First-principles data

## Sb2S3 [R-3m], 2D sheet, 1 layer
DFT-LDA results
E_vac − E_CBM: 5.4 eV

## (11-20) AlGaNP surface [R3m], 7.1 Å film
DFT (PBEsol) results
E_vac − E_CBM: 4.5 eV

## (100) Al2In2S5O surface [C2], 13.6 Å film
DFT (PBEsol) results
E_vac − E_CBM: 4.7 eV

## Al2SeS [R3m], 2D sheet, 2 layers
DFT (PBEsol) results
remark: doubtful
E_vac − E_CBM: 4.1 eV

## PtK2C2, thin (11-20)-oriented layer, about 10 Å thick (on the ordered crystal's own axes), with Na for the outermost K
DFT (PBEsol) results
E_vac − E_CBM: 3.0 eV

## (11-20) AlBN2 surface [P3m1], 7.1 Å film
LAK results
E_vac − E_CBM: 2.3 eV

## (010) B2NAs surface [C2/m], 6.5 Å film
DFT (PBE) results
E_vac − E_CBM: 4.7 eV

## SnS2 [Fd-3m], (001) surface, 7.9 Å film
BLYP+D3(BJ) results
E_vac − E_CBM: 4.8 eV
lab value: SnS2 (2H polytype, hexagonal layered, P-3m1): electron affinity = 4.16 eV (single crystal, (001) face, 300 K, IPES and XPS secondary electron cut-off)